Task: estimate the LDA result for LaIn (Pm-3m) (on the lattice of YIn).
Answer: elastic stiffness c44 57.81 GPa and Voigt-Reuss-Hill Poisson ratio ν_VRH 0.402

Q: What does PET-OMat-S (machine-learned potential) give for VTaC2 (P-6m2, hexagonal)?
A: The elastic stiffness c44 is 119.5 GPa and the Voigt-Reuss-Hill Poisson ratio ν_VRH is 0.353.

Q: What does PET-OMat-S (machine-learned potential) give for B2NP (P3m1)?
A: The elastic stiffness c44 is 162.9 GPa, the Voigt-Reuss-Hill Poisson ratio ν_VRH is 0.167, the empirical Vickers hardness estimate is 27.08 GPa, the polycrystalline P-wave velocity is 11.95 km s⁻¹, the S-wave velocity of the polycrystalline material is 7.558 km s⁻¹ and the Debye temperature derived from elastic moduli is 1199 K.

Q: What does PET-OMAD-S (machine-learned potential) give for LiHF2 (lithium bifluoride) (R-3m, rhombohedral)?
A: The elastic stiffness c44 is 10.01 GPa and the Voigt-Reuss-Hill Poisson ratio ν_VRH is 0.311.

Q: What does PET-OMAD-S (machine-learned potential) give for CuPt-type InGaAs2?
A: The elastic stiffness c44 is 25.12 GPa, the Voigt-Reuss-Hill Poisson ratio ν_VRH is 0.284, the empirical Vickers hardness estimate is 4.353 GPa, the polycrystalline P-wave velocity is 4.193 km s⁻¹, the S-wave velocity of the polycrystalline material is 2.302 km s⁻¹ and the Debye temperature derived from elastic moduli is 259.5 K.

Task: estimate the MACE-MPA-0 (machine-learned potential) result for TiTaB2 (P4/mmm, tetragonal) (in the TiTaC2 lattice).
Answer: elastic stiffness c44 110.9 GPa, Voigt-Reuss-Hill Poisson ratio ν_VRH 0.310, polycrystalline P-wave velocity 8.060 km s⁻¹, S-wave velocity of the polycrystalline material 4.228 km s⁻¹ and Debye temperature derived from elastic moduli 639.4 K

Q: What does PET-OMat-S (machine-learned potential) give for IrCu2 (I4/mmm, tetragonal)?
A: The elastic stiffness c44 is 106.5 GPa, the Voigt-Reuss-Hill Poisson ratio ν_VRH is 0.345, the polycrystalline P-wave velocity is 4.568 km s⁻¹, the S-wave velocity of the polycrystalline material is 2.219 km s⁻¹ and the Debye temperature derived from elastic moduli is 316.9 K.

Task: estimate the PBEsol result for CdSnSSe (R3m, rhombohedral).
Answer: elastic stiffness c44 29.02 GPa, Voigt-Reuss-Hill Poisson ratio ν_VRH 0.331, polycrystalline P-wave velocity 4.037 km s⁻¹, S-wave velocity of the polycrystalline material 2.029 km s⁻¹ and Debye temperature derived from elastic moduli 237.8 K

Task: estimate the PET-OMat-S (machine-learned potential) result for SnGeSSe (R3m).
Answer: elastic stiffness c44 27.47 GPa, Voigt-Reuss-Hill Poisson ratio ν_VRH 0.246, polycrystalline P-wave velocity 3.494 km s⁻¹, S-wave velocity of the polycrystalline material 2.027 km s⁻¹ and Debye temperature derived from elastic moduli 229.9 K

Task: estimate the PET-OMAD-S (machine-learned potential) result for Pd2Cd3 (P-3m1, trigonal).
Answer: elastic stiffness c44 21.54 GPa, Voigt-Reuss-Hill Poisson ratio ν_VRH 0.385, polycrystalline P-wave velocity 3.743 km s⁻¹, S-wave velocity of the polycrystalline material 1.616 km s⁻¹ and Debye temperature derived from elastic moduli 203.1 K

Task: estimate the PBE result for L12 scandium trialuminide (Pm-3m, cubic).
Answer: elastic stiffness c44 69.40 GPa, Voigt-Reuss-Hill Poisson ratio ν_VRH 0.189, polycrystalline P-wave velocity 7.665 km s⁻¹, S-wave velocity of the polycrystalline material 4.745 km s⁻¹ and Debye temperature derived from elastic moduli 602.3 K
As measured, it has a Poisson's ratio of 0.201.

Task: estimate the PET-MAD-S 1.6 (machine-learned potential) result for Hf2VCN2 (P3m1).
Answer: elastic stiffness c44 176.1 GPa, Voigt-Reuss-Hill Poisson ratio ν_VRH 0.226, polycrystalline P-wave velocity 6.160 km s⁻¹, S-wave velocity of the polycrystalline material 3.663 km s⁻¹ and Debye temperature derived from elastic moduli 544.2 K

Task: estimate the PBEsol result for antifluorite lithium selenide (under an applied pressure of 6 GPa).
Answer: elastic stiffness c44 35.81 GPa, Voigt-Reuss-Hill Poisson ratio ν_VRH 0.267, polycrystalline P-wave velocity 5.458 km s⁻¹, S-wave velocity of the polycrystalline material 3.078 km s⁻¹ and Debye temperature derived from elastic moduli 410.6 K

Task: estimate the r2SCAN result for CaLi (Pm-3m).
Answer: elastic stiffness c44 11.22 GPa, polarization-averaged intraband plasma energy 5.695 eV, ρ_0λ averaged over transport directions 11.06 10⁻¹⁶ Ω m², Voigt-Reuss-Hill Poisson ratio ν_VRH 0.281, polycrystalline P-wave velocity 4.798 km s⁻¹ and S-wave velocity of the polycrystalline material 2.647 km s⁻¹

Q: What does MACE-MPA-0 (machine-learned potential) give for LaSi2Ge2 (P-3m1, trigonal)?
A: The elastic stiffness c44 is 41.08 GPa, the Voigt-Reuss-Hill Poisson ratio ν_VRH is 0.390, the polycrystalline P-wave velocity is 4.016 km s⁻¹, the S-wave velocity of the polycrystalline material is 1.705 km s⁻¹ and the Debye temperature derived from elastic moduli is 205.3 K.

Task: estimate the PET-OMAD-S (machine-learned potential) result for Cu3Ni (P-6m2, hexagonal).
Answer: elastic stiffness c44 49.34 GPa, Voigt-Reuss-Hill Poisson ratio ν_VRH 0.336, polycrystalline P-wave velocity 5.159 km s⁻¹, S-wave velocity of the polycrystalline material 2.563 km s⁻¹ and Debye temperature derived from elastic moduli 384.7 K